First-principles data

Crystal & Symmetry & System & Functional & Remark & Result & experimental value \\
\hline
BaCr2O8Si2 & P-3m1 & - & PBE+U & - & highest spin magnetic moment among all atomic sites 2.850 μ_B & - \\
CdMnSe2 & Pm & +3% biaxial strain in the (100) plane, other dimensions held & DFT-LDA & - & highest spin magnetic moment among all atomic sites 4.574 μ_B; E(ε) − E(0) 17.47 meV/atom; mean in-plane normal stress in the tension-positive convention 3.513 GPa & - \\
cubic Cs2F6FeNa & Fm-3m & - & r2SCAN meta-GGA & - & highest spin magnetic moment among all atomic sites 4.232 μ_B & - \\
rutile cobalt fluoride & - & - & rSCAN & - & highest spin magnetic moment among all atomic sites 2.601 μ_B & ordered moment = 2.57 μB (for Co, at a low temperature) \\
CrNbSe4 & Cmmm & - & DFT (PBE) & doubtful: differences from other cells or methods may come from unequal k-meshes, smearings or other settings & highest spin magnetic moment among all atomic sites 2.338 μ_B & - \\
MgNiO2 & R-3m & - & r2SCAN meta-GGA & - & highest spin magnetic moment among all atomic sites 1.648 μ_B & - \\
Bi2FeO6Ru & R3 & -1% biaxial strain in the (0001) plane & DFT (PBEsol) & - & highest spin magnetic moment among all atomic sites 3.595 μ_B; E(ε) − E(0) 1.752 meV/atom; mean in-plane normal stress in the tension-positive convention -2.202 GPa & - \\
BaSrV2O6 & P-6m2 & - & DFT (PBE) & - & highest spin magnetic moment among all atomic sites 0.219 μ_B & - \\